Simulation summary

We ran GGA-PBE on Mo₄GaTe₈ (F4̄3m, no. 216) (+1% (001) biaxial strain) and found that its calculated bandgap is 0.00 eV.
When Sr₂TiSnO₆ (P4/mmm, no. 123) (ordered P4/mmm structure with 33% unlike-atom pairs) is calculated with PET-MAD-S 1.6 (machine-learned potential), the V/N is 12.7 Å³/atom.
We ran PBE+D3(BJ) on LiGaSe2 (P-6m2) and found that its density ρ is 4.062 g/cm3, its average distance from each atom to its closest neighbor is 2.441 Å and its lattice constant a is 3.716 Å. Experiment gives LiGaSe2 (Pna21) a density of 4.24 g/cm³ (single crystal, calculated from X-ray cell).
When hcp Y (P63/mmc) (+2.4% biaxial strain in the (0001) plane) is calculated with GGA-PBEsol, the strain perpendicular to the (0001) plane is -1.328 %.
When TlAlTe₂ (I4/mcm, no. 140) is calculated with GGA-PBEsol, the orientationally averaged effective hole mass (harmonic average) is 0.368 m₀, the VRH shear modulus G is 16.93 GPa, the E_Hill is 42.44 GPa, the C11 is 42.17 GPa and the C12 is 18.78 GPa.
We ran SevenNet-0+D3(BJ) (machine-learned potential) on β-tin nitride and found that its V/N is 17.0 Å³/atom.
When InAlPAs (P3m1, no. 156) is calculated with PBE+D3, the formation enthalpy is -0.37 eV per atom.
When InGaPSb (Pmm2, no. 25) is calculated with SevenNet-l3i5 (machine-learned potential), the formation enthalpy is -0.20 eV per atom.
We ran DFT-LDA on VBrCl (Cm, no. 8) (at p = 0.5 GPa) and found that its maximum site-projected spin moment is 2.497 μ_B.
We ran DFT-LDA on h-boron nitride (P6₃/mmc, no. 194) (-2% (0001) biaxial strain) and found that its V/N is 8.2 Å³/atom. In the lab, unstrained BN (P63/mmc) shows a volume of 9.04 Å³/atom (diffraction).
When C40 niobium disilicide (P6₄22, no. 181) is calculated with PW91, the calculated bandgap is 0.00 eV. Experiment gives it a band gap of 0 eV (a metal, no gap).
When HfZrSn2Se8 (C2) (-1% biaxial strain in the (010) plane) is calculated with GGA-PBE (remark: doubtful), the orientationally averaged effective hole mass (harmonic average) is 0.662 m₀.